Superconducting temperature: theory against experiment

rock-salt SnP
- experiment: 2.8 K
- calculated, isotropic Eliashberg theory in r2SCAN: 2.5 K
- calculated, isotropic Eliashberg theory in PBEsol: 0.9 K
- calculated, anisotropic Eliashberg theory in r2SCAN: 2.6 K
- calculated, anisotropic Eliashberg theory in PBEsol: 1 K

Ta2Co (I4/mcm)
- experiment: 0.82 K (C16)
- calculated, anisotropic Eliashberg theory in r2SCAN: 1.7 K
- calculated, PBEsol+SOC, by Allen and Dynes formula: 1 K
- calculated, r2SCAN, by McMillan's formula: 1.8 K
- calculated, PBEsol+SOC: 0.89 K
- calculated, DFT-r2SCAN: 1.6 K

B1 YSe
- experiment: 2.5 K (NaCl type)
- calculated, r2SCAN, by McMillan's formula: 6.4 K
- calculated, isotropic Eliashberg theory in r2SCAN: 6.2 K
- calculated, r2SCAN, by Allen and Dynes formula: 6.7 K
- calculated, DFT-r2SCAN: 6.2 K
- calculated, anisotropic Eliashberg theory in PBEsol: 4.2 K

hcp Hf (P63/mmc)
- experiment: 0.13 K (crystalline bulk element, uncharged)
- experiment: 0.128 K
- experiment: 0.134 K
- calculated, DFT-r2SCAN: 0.19 K
- calculated, PBEsol+SOC, by Allen and Dynes formula: 0.33 K
- calculated, PBEsol+SOC: 0.28 K
- calculated, r2SCAN, by Allen and Dynes formula: 0.22 K
- calculated, PBEsol+SOC, by McMillan's formula: 0.32 K

hexagonal NbSi2
- experiment: 0.13 K
- calculated, DFT-r2SCAN: 0.22 K
- calculated, anisotropic Eliashberg theory in PBEsol: 0.2 K
- calculated, r2SCAN, by Allen and Dynes formula: 0.25 K
- calculated, isotropic Eliashberg theory in r2SCAN: 0.2 K
- calculated, isotropic Eliashberg theory in PBEsol: 0.2 K

Th3P4-type La3Te4
- experiment: 5.3 K (Th3P4 type)
- calculated, DFT-r2SCAN: 4.7 K
- calculated, PBEsol+SOC, by Allen and Dynes formula: 2.6 K
- calculated, r2SCAN, by McMillan's formula: 4.8 K
- calculated, PBEsol+SOC, by McMillan's formula: 2.5 K
- calculated, r2SCAN, by Allen and Dynes formula: 5 K

A15 V3Rh
- experiment: 0.38 K (A15)
- calculated, DFT-r2SCAN: 0 K

CaSb2 (P21/m)
- experiment: 1.52 K (by heat capacity, on a single crystal)
- calculated, PBEsol+SOC: 0.35 K
- calculated, isotropic Eliashberg theory in PBEsol: 0.7 K
- calculated, DFT-r2SCAN: 1.1 K
- calculated, r2SCAN, by Allen and Dynes formula: 1.2 K
- calculated, PBEsol+SOC, by Allen and Dynes formula: 0.41 K